AlHf4N3 [P63/mmc] / DFT (r2SCAN) / resistivity at 300 K: 48.8 μΩ cm
Ti4GaC2 [Cmcm] / DFT-PBEsol / resistivity at 300 K: 29.7 μΩ cm
Sr2Pd2Zn15 [R-3m] / DFT (r2SCAN) / resistivity at 300 K: 25.4 μΩ cm
B13C2 [R-3m] / DFT (r2SCAN) / resistivity at 300 K: 47.2 μΩ cm
Li4Sn [R-3m] / DFT-PBEsol / resistivity at 300 K: 30.2 μΩ cm
La3AsS2 [Immm] / DFT-PBEsol / resistivity at 300 K: 16.6 μΩ cm
MgNi3Si2 [P63/mmc] / DFT (r2SCAN) / resistivity at 300 K: 10.7 μΩ cm
SrCu3As2 [C2/m] / DFT (r2SCAN) / resistivity at 300 K: 45.4 μΩ cm
Sc2ZrN3 [Immm] / DFT-PBEsol / resistivity at 300 K: 10.4 μΩ cm
Hf3Si2 [P4/mbm] / DFT-PBEsol / resistivity at 300 K: 31.2 μΩ cm
AcIr3Ga2 [P6/mmm] / DFT (r2SCAN) / resistivity at 300 K: 20.7 μΩ cm
Hf4GaN2 [Cmcm] / DFT (r2SCAN) / resistivity at 300 K: 37.6 μΩ cm
BaZn [Pm-3m] / DFT (r2SCAN) / resistivity at 300 K: 27.6 μΩ cm
Ho4Ir7Ge6 [Im-3m] / DFT (r2SCAN) / resistivity at 300 K: 41.6 μΩ cm
rocksalt scandium monosulfide / DFT-PBEsol / resistivity at 300 K: 24.6 μΩ cm [experiment: resistivity = 20 μΩ cm (300 K)]
YHf4N4 [I4/m] / DFT (r2SCAN) / resistivity at 300 K: 26.5 μΩ cm
Tb6As5 [C2/m] / DFT (r2SCAN) / resistivity at 300 K: 27.7 μΩ cm
Sc3Cu4Ge4 [Immm] / DFT (r2SCAN) / resistivity at 300 K: 19.8 μΩ cm
LiAg3 [I4/mmm] / DFT (r2SCAN) / resistivity at 300 K: 3.8 μΩ cm
Zr4GaN2 [Cmcm] / DFT (r2SCAN) / resistivity at 300 K: 37.6 μΩ cm
Ti2NbSb [P4/mmm] / DFT-PBEsol / resistivity at 300 K: 25.5 μΩ cm
K3Pt4Cd4 [I-43m] / DFT (r2SCAN) / resistivity at 300 K: 35.2 μΩ cm
ScRuSi [Pnma] / DFT (r2SCAN) / resistivity at 300 K: 66.4 μΩ cm
Nd5Th3P8 [R-3m] / DFT (r2SCAN) / resistivity at 300 K: 16.8 μΩ cm